{"compound": "PbSn4Te5", "space_group": "I4/mmm", "method": "PBE", "volume [Å³ per atom]": 33.9}
{"compound": "PtS2", "space_group": "P-3m1", "system": "+1% biaxial strain in the (0001) plane", "method": "r2SCAN+rVV10", "remark": "doubtful: it relaxed to a cell whose proportions differ from the given one's by over 8%", "volume [Å³ per atom]": 18.7, "measured": "unstrained PtS2 (P-3m1): volume = 18.26 Å³/atom (diffraction)"}
{"compound": "silver gallium ditelluride (AgGaTe2)", "space_group": "Fdd2", "method": "PBE+D3(BJ)", "volume [Å³ per atom]": 30.6, "measured": "AgGaTe2 (I-42d): volume = 29.51 Å³/atom (diffraction)"}
{"compound": "Ge2Si3", "space_group": "Imm2", "system": "uniaxial strain ε = -0.5% along [001]", "method": "PBEsol", "volume [Å³ per atom]": 21.0}
{"compound": "Ta2NbSi6", "space_group": "C222", "method": "PBE", "volume [Å³ per atom]": 14.7}
{"compound": "AuCu3Sn4", "space_group": "P2/m", "method": "PET-OMAD-S (machine-learned potential)", "volume [Å³ per atom]": 19.3}
{"compound": "Ga5N2As3", "space_group": "C2", "method": "r2SCAN", "volume [Å³ per atom]": 17.5}
{"compound": "RuFeNiAl", "space_group": "F-43m", "system": "uniaxial strain ε = +0.8% along [111]", "method": "MACE-MPA-0 (machine-learned potential)", "volume [Å³ per atom]": 12.9}